First-principles data

Task: estimate the HSE06@PBE result for RbLaO2 (R-3m).
Answer: computed smallest direct gap 4.930 eV

Task: estimate the MN12-SX result for wurtzite MgSe.
Answer: computed smallest direct gap 3.711 eV
Experimentally, MgSe (zinc blende, F-43m) has a band gap of 4.05 eV (300 K).

Task: estimate the DFT-PBEsol result for α-SnS (Pnma) (+2% biaxial strain in the (100) plane) (remark: doubtful: it relaxed to a cell whose proportions differ from the given one's by over 8%).
Answer: computed smallest direct gap 0.809 eV
Measurements on unstrained SnS (orthorhombic, Pnma) find a smallest direct gap of 1.3 eV (bulk).

Q: What does DFT-HSE06 give for Mg2GeO4 (Fd-3m) (+2% biaxial strain in the (001) plane, other dimensions held)?
A: The computed smallest direct gap is 4.910 eV.
Experimentally, Mg2GeO4 (spinel, Fd-3m) has an optical gap of 5.1 eV (film, spectroscopic ellipsometry).

Q: What does GLLB-SC give for orthorhombic ordered In$_{0.25}$Al$_{0.75}$P (Amm2) (P = 1.5 GPa)?
A: The computed smallest direct gap is 2.528 eV.

Task: estimate the HSEsol result for tetragonal Ga$_{2}$Se$_{2}$Te (I4$_{1}$md) (-3% [001] uniaxial strain).
Answer: computed smallest direct gap 2.721 eV, energy relative to the unstrained cell 3.542 meV/atom and uniaxial stress, positive in tension -1.287 GPa

Q: What does DFT-HSE06 give for Mg5ZnO6 (R32) (+0.5% biaxial strain in the (0001) plane)?
A: The computed smallest direct gap is 4.390 eV.

Task: estimate the DFT-r2SCAN result for monoclinic La$_{2}$Se$_{3}$ (C2/m).
Answer: computed smallest direct gap 2.189 eV
As measured, La2Se3 (I-43d) has a band gap of 2.3 eV.

Task: estimate the DFT-r2SCAN result for Cd3HgSe4 (P-43m).
Answer: computed smallest direct gap 0.576 eV

Q: What does DFT-PBEsol give for SrCa5O6 (C2/m)?
A: The computed smallest direct gap is 3.701 eV.

Task: estimate the DFT-r2SCAN result for Al3NAs2 (I-4m2) (-1.5% uniaxial strain along [110]).
Answer: computed smallest direct gap 0.536 eV

Task: estimate the PBEsol0 result for Pb3Cd2SeTe4 (R-3m).
Answer: computed smallest direct gap 1.604 eV

Task: estimate the DFT-HSE06 result for rhombohedral ordered Mg$_{0.4}$Cd$_{0.6}$Se (R3m).
Answer: computed smallest direct gap 2.067 eV

Q: What does DSH give for cubic Ba$_{2}$AlNbO$_{6}$ (Fm-3m) (-1.2% [111] uniaxial strain)?
A: The computed smallest direct gap is 5.540 eV.

Task: estimate the DFT-HSE06 result for trigonal Ac$_{2}$O$_{3}$ (P-3m1) (P = 12 GPa).
Answer: computed smallest direct gap 5.262 eV

Q: What does vdW-DF give for Ruddlesden-Popper Ba$_{2}$ZrO$_{4}$ (I4/mmm) (+1% [100] uniaxial strain)?
A: The computed smallest direct gap is 3.213 eV.

Q: What does DFT (LDA) give for ScAl4N5 (I-4m2) (-1.5% uniaxial strain along [100])?
A: The computed smallest direct gap is 2.448 eV.
Measurements on Sc0.20Al0.80N (wurtzite, P63mc) find a band gap of 5.4 eV (film, optical absorption).

Task: estimate the DFT-r2SCAN result for monoclinic ZnSbO$_{2}$I (P2$_{1}$/m) (remark: doubtful: it relaxed to a cell whose proportions differ from the given one's by over 8%).
Answer: computed smallest direct gap 2.337 eV

Q: What does DFT-HSE06 give for CuGaI4 (I-4) (at 0.5 GPa)?
A: The computed smallest direct gap is 3.127 eV.

Q: What does GW (G0W0@HSE06) give for trigonal RbPdO$_{6}$Br (P312)?
A: The computed smallest direct gap is 4.084 eV.

Task: estimate the HSE06+D3(BJ) result for 4H-SnS$_{2}$.
Answer: computed smallest direct gap 2.384 eV
Experiment gives SnS2 (CdI2 type, P-3m1) a smallest direct gap of 2.88 eV (single crystal, forbidden direct transitions, optical absorption).

Q: What does DFT-r2SCAN give for cotunnite-type PbBr2 (Pnma) (at 2 GPa)?
A: The computed smallest direct gap is 3.701 eV.
Experimentally, PbBr2 (Pnma) at ambient pressure has a band gap of 4.1 eV (8 K, two-photon excitation spectroscopy).

Task: estimate the DFT-HSE06 result for hexagonal KBeP (P6$_{3}$/mmc).
Answer: computed smallest direct gap 2.003 eV

Task: estimate the DFT-HSE06 result for tetragonal Ca$_{4}$Zr$_{3}$O$_{10}$ (I4/mmm).
Answer: computed smallest direct gap 5.157 eV